First-principles data

tetragonal PtNb2 [I4/mcm, tetragonal], at 3 gigapascals / DFT (PBEsol) / volume: 17.1 Å^3/atom
monoclinic In2ScBN4 [C2/m, monoclinic] / DFT (PBEsol) (remark: without LO-TO splitting) / highest-frequency Γ mode without LO–TO splitting: 679 1/cm
CaIn4Bi2 [C2/m] / PET-OMAD-S (machine-learned potential) / volume: 27.4 Å^3/atom
rhombohedral SnPt2La [R-3m, rhombohedral], cell parameters taken from LaPt2Ga / HSE06 hybrid DFT / theoretical E_gap: 0.00 eV
cubic InNi2 [Fd-3m, cubic] / DFT (PBEsol) / isotropic Poisson ratio (VRH): 0.397 / longitudinal acoustic velocity (polycrystalline average): 4.618 km s⁻¹ / isotropic aggregate V_S: 1.910 km s⁻¹ / Debye temperature Θ_D from the average sound velocity: 270.6 K
tetragonal In3NaP2S2 [P-4m2, tetragonal] / r2SCAN meta-GGA (remark: without LO-TO splitting) / highest-frequency Γ mode without LO–TO splitting: 340 1/cm
LiInSeTe [R3m] / PET-OMat-S (machine-learned potential) / ΔE_f: -0.73 eV atom⁻¹
monoclinic KSeAsS [Cc, monoclinic] / MACE-MPA-0 (machine-learned potential) / bulk modulus K: 10 GPa
orthorhombic VInO4 [Pnc2, orthorhombic] / r2SCAN meta-GGA / volume: 11.4 Å^3/atom; vs expt.: VInO4 (Cmcm): volume = 13.53 Å³/atom (diffraction)
cubic Co4NbSc [F-43m, cubic], (110) in-plane biaxial strain of +2% / PET-OMat-S (machine-learned potential) / lowest Γ-point phonon frequency excluding acoustic modes (imaginary reported as negative): 97.76 1/cm
tetragonal Ti2BiNaO6 [P4mm, tetragonal] / LDA+U (remark: doubtful: it relaxed to a cell whose proportions differ from the given one's by over 8%) / lowest Γ-point phonon frequency excluding acoustic modes (imaginary reported as negative): 52.59 1/cm / ε_∞ (isotropic average): 5.802 / mean long-wavelength refractive index: 2.409 / double refraction (n_e − n_o): -0.031; vs expt.: Ti2BiNaO6 (alloy, R3c): refractive index = 2.321 (film, transmission fringes)
tetragonal CuAuSrGe2 [I-4m2, tetragonal] / DFT (PBEsol) / lattice parameter along the a axis: 4.339 Å / cell length c: 10.36 Å / mass density: 8.401 g/cc / mean distance to the closest neighbouring atom: 2.692 Å / minimum first-shell distance around Sr: 3.318 Å / maximum distance from Sr to its first-shell neighbors: 3.379 Å